formula; space group; case; experimental value; method; remark; result
Y3HgC; Imma; -; -; DFT-PBEsol; -; resistivity of a square wire of width 8 nm at 300 K 119.6 μΩ cm
CaBi2O4; C2/m; -; -; a fit to the RPA's screening (on r²SCAN's bands); -; range-separation parameter μ 1.30 Å⁻¹
Cu2BeSiTe4; I-42m; temperature: 300, mass of: Te, mass: 79.0; -; Boltzmann equation in r²SCAN, with Te's mass set to 79; -; "share of κ_lat due to interband phonon tunnelling at 300 K (r2SCAN, Boltzmann equation, mass substitution on one element) 0.83 %; Γ_4ph/Γ_total of heat-carrying phonons at 300 K (r2SCAN, BTE, mass of one element changed) 11.4 %; phonon MFP at 50% κL accumulation at 300 K from the r2SCAN BTE with the atomic mass of one element modified 140.5 nm; BTE-calculated LTC along the a axis at 300 K using r2SCAN with one element assigned a different mass 12.63 W/(m K); r2SCAN lattice thermal conductivity κ_lat in the b direction at 300 K from the Boltzmann transport equation with one element's mass altered 12.63 W/(m K); c-axis lattice thermal conductivity at 300 K from the Boltzmann transport equation in r2SCAN with the atomic mass of one element altered 9.05 W/(m K)"
Cu2C6N5H4Br; Cc; -; -; r²SCAN+rVV10; -; "shear modulus μ 18 GPa; E 47 GPa"
Ba2Sn3O8; P2_1/m; gap: HSE06, wavelength: 589, thickness: 500; -; r²SCAN with independent particles and HSE06's gap, at 589 nm; -; "refractive index n at 589 nm (below the direct band gap) 1.83; birefringence at 589 nm (if below the direct band gap) 0.064"
NaPTeO5; P-1; -; band gap = 3.83 eV (powder, 298 K, UV-vis-NIR diffuse reflectance); DFT-HSE06; -; computed min. direct gap 5.19 eV
Zr5CuIn3; P6_3/mcm; gap: HSE06; -; PBEsol, with independent particles; -; "thickness for OD 3 at 193 nm 41 nm; optical constant n of the film at a wavelength of 193 nm 1.94; imaginary refractive index k of the film at 193 nm 2.54"
Mg3Al2N4; C2/c; -; -; r²SCANh; without LO-TO splitting; highest optical phonon frequency at Γ 810 cm-1